DFT results

Crystal & Space group & Method & Volume [Å³ per atom] & experiment \\
\hline
BCl2GaH4 & P21/m & r2SCAN+D4 & 16.5 & - \\
As2F12N2S3 & C2 & r2SCAN+D4 & 14.4 & - \\
intermetallic LiTiPtGa & P4/nmm & r2SCAN & 15.0 & - \\
CoMgO6Te2 & Pmc21 & r2SCAN+U & 14.8 & - \\
HoOCl & P4/nmm & r2SCAN+rVV10 & 16.2 & volume = 16.68 Å³/atom (diffraction) \\
PrAu2Si2 & I4/mmm & PBE & 19.5 & volume = 18.87 Å³/atom (diffraction) \\
intermetallic K3SrGaSn3 & Cc & r2SCAN & 35.9 & - \\
silver fluoride (AgF) & F-43m & r2SCAN & 19.1 & AgF (Fm-3m): volume = 14.89 Å³/atom (diffraction) \\
potassium iron fluoride (KFeF4) & Cmcm & HSE06 & 15.6 & KFeF4 (Pmn21): volume = 15.11 Å³/atom (diffraction) \\
scandium iodide (ScI3) & P63/mmc & HSE06+D3 & 41.4 & - \\
LaOS & Cmce & r2SCAN+rVV10 & 19.3 & volume = 19.43 Å³/atom (diffraction) \\
CLu4O2Se2 & R-3m & rev-vdW-DF2 & 17.3 & - \\